When Ca₃Mn₂O₇ [Cmcm, No. 63] (uniaxially strained by -3.6% along [001]) is calculated with GGA-PBE, the maximum first-shell Ca–neighbour separation r_max is 2.700 Å and the average lateral strain is 0.898 %.
When tetragonal rutile SnO₂ (uniaxially strained by +3% along [001]) is calculated with rigid-ion Morse (force field), the E_strain is 11.21 meV atom⁻¹ and the uniaxial stress (+ tensile, − compressive) is 9.888 GPa.
When MgYGa [P6̄2m, No. 189] is calculated with SevenNet-0 (machine-learned potential), the V/N is 22.8 Å^3/atom. In experiments on it, the volume is 22.47 Å³/atom (293 K, diffraction).
We ran MACE-MPA-0 (machine-learned potential) on Sr₂BiTaO₆ [Amm2, No. 38] and found that its V/N is 24.3 Å^3/atom.
When Ni₃Cu [Cmmm, No. 65] is calculated with LDA, the DOS within ~0.2 eV of E_F is 1.432 states/eV per atom, the average v_F is 2.145 10⁵ m/s, the spin polarisation of the electronic states near the Fermi level is -56.14 % and the highest spin magnetic moment among all atomic sites is 0.443 μ_B.
We ran GGA-PBE on Ru₄Co₃Ni [P4/mmm, No. 123] and found that its DOS within ~0.2 eV of E_F is 1.634 states/eV per atom, its spin polarisation of the electronic states near the Fermi level is -32.18 % and its highest spin magnetic moment among all atomic sites is 1.569 μ_B.
We ran GGA-PBEsol on Ni2GeSi [P21] (-1% biaxial strain in the (001) plane) and found that its maximum first-shell Si–neighbour separation r_max is 2.914 Å and its ε_zz (z normal to the (001) plane) is 1.604 %.
We ran PBE+U on V₄BiO₁₀ [C2/m, No. 12] and found that its formation energy per atom is -2.27 eV atom⁻¹.
We ran PBE+D3(BJ) on Hf₂ZrSe₄Te₂ [C2/m, No. 12] (+3% isotropic strain within the (100) plane) and found that its a-axis length is 14.23 Å, its lattice constant b is 3.882 Å, its unit-cell edge length c is 9.274 Å, its ρ_calc is 6.921 g cm⁻³, its mean nearest-neighbour distance is 2.715 Å and its d_min(Se–first shell) is 2.658 Å.
We ran GGA-PBE on half-Heusler HfNiSi (-2.25% biaxial strain in (001), no Poisson relaxation) and found that its mean nearest-neighbour distance is 2.467 Å, its d_min(Hf–first shell) is 2.467 Å and its maximum first-shell Hf–neighbour separation r_max is 2.467 Å.
When Y₂ScInN₄ [Pmmm, No. 47] (shear strain of +2.25% between the [100] and [010] directions) is calculated with TPSS, the computed direct gap E_g,dir is 0.645 eV.
When ZrMo5N6 [C2/m] (-0.8% biaxial strain in the (001) plane) is calculated with GGA-PBEsol, the DOS within ~0.4 eV of E_F is 0.393 states/eV per atom, the E_strain is 2.855 meV atom⁻¹ and the average in-plane normal stress (+ tensile, − compressive) is -5.407 GPa.